Computed values

rVV10 run on NiTe [R-3m], +2% uniaxial strain along [1-100] finished: volume = 22 Å³/atom; vs observed: unstrained NiTe (P63/mmc): volume 18.15 Å³/atom (diffraction)
DFT (r2SCAN) run on AlGa5Sb6 [No. 25] finished: calculated density = 5.289 g/cc, average nearest-neighbor distance = 2.656 angstrom, a-axis lattice constant = 4.347 angstrom, length of lattice vector b = 13.04 angstrom, lattice parameter c = 6.126 angstrom, mean distance d_avg of the 4 nearest atoms from the Sb site = 2.659 angstrom
DFT (r2SCAN) run on SrMgS2O8 [R-3], +3% biaxial strain in the (0001) plane, other dimensions held finished: lowest zone-center optical phonon frequency (negative if imaginary) = 69.24 cm⁻¹
DFT-PBEsol run on GaZn2SrGe [No. 44] finished: heat of formation = -0.4 eV/atom
BEEF-vdW run on AuKCs3Cl3 [No. 123] finished: vt (polycrystal) = 1.315 km s⁻¹, θD from elastic constants = 122.6 K
DSH+SOC run on ZrCoBi [F-43m], +1% uniaxial strain along [110] finished: theoretical VBM–CBM gap = 0.8 eV
PET-OMat-S (machine-learned potential) run on TiCu2Ru [No. 216] finished: lowest zone-center optical phonon frequency (negative if imaginary) = 149.2 cm⁻¹
HSEsol run on InWN3 [P21/m] finished: theoretical VBM–CBM gap = 2.0 eV
PET-OMAD-S (machine-learned potential) run on ordered ZnTe0.75Se0.25 [No. 38] finished: volume = 28 Å³/atom
BEEF-vdW run on TiNb2Ni2Ru [I4/mmm] (remark: doubtful: the cell and its end members may not have kept one structure) finished: formation energy referenced to the P4/mmm phases of TiNb2Ru3 and TiNb2Ni3 = -10.27 meV atom⁻¹
DFT-PBEsol run on Cu3Sr2O5 [No. 65] (remark: without LO-TO splitting) finished: ω_max(Γ) = 573 cm⁻¹
DFT (r2SCAN) run on NbSrF7 [No. 11] finished: static k value = 9